We ran PBEsol on Ag2AcBS4 [I222] and found that its cell volume per atom is 19.3 A^3/atom.

We ran r2SCAN on AlB5N6 [P3m1] (+0.75% biaxial strain in the (0001) plane) and found that its cell volume per atom is 6.7 A^3/atom.

When Ag2Rh3Sb [P-3m1] is calculated with r2SCAN+SOC, the cell volume per atom is 15.8 A^3/atom.

We ran r2SCAN on Li2NaSe8S [Imm2] and found that its cell volume per atom is 24.3 A^3/atom.

When AlNiHf4 [I422] is calculated with LDA, the cell volume per atom is 17.8 A^3/atom.

We ran r2SCAN on PbSrBa [F-43m] and found that its cell volume per atom is 47.4 A^3/atom.

We ran r2SCAN+rVV10 on ZnSnS2 [R3m] and found that its cell volume per atom is 24.3 A^3/atom.

We ran PET-OMAD-S (machine-learned potential) on Zn4HfY [P4/mmm] and found that its cell volume per atom is 17.3 A^3/atom.

When Cd3ZnSe4 [R3m] is calculated with PET-MAD-S 1.6+D3(BJ) (machine-learned potential), the cell volume per atom is 26.8 A^3/atom.

When AgScO2 [P6_3/mmc] (under biaxial strain of -1% in the (0001) plane) is calculated with vdW-DF-cx, the cell volume per atom is 13.5 A^3/atom.

We ran vdW-DF3-opt2 on Ti4CN3 [R-3m] and found that its cell volume per atom is 9.6 A^3/atom.

When Be4Si3CN8 [C2] (-3.6% uniaxial strain along [001]) is calculated with PET-OMAD-S (machine-learned potential), the cell volume per atom is 7.9 A^3/atom.

When fluorite-type Sn2Pt (under biaxial strain of -1.2% in the (110) plane) is calculated with HSE06, the cell volume per atom is 22.3 A^3/atom. Experiment gives unstrained Sn2Pt (Fm-3m) a volume of 22.25 Å³/atom (diffraction).

We ran HSE06+D3 on Bi2Se2IBr [Pm] (under uniaxial strain of +0.8% in the [001] direction) and found that its cell volume per atom is 34.7 A^3/atom.

When elpasolite caesium silver bismuth bromide (6 GPa) is calculated with TM, the cell volume per atom is 30.5 A^3/atom.

When ZnPtTiMg [F-43m] is calculated with r2SCAN, the cell volume per atom is 15.5 A^3/atom.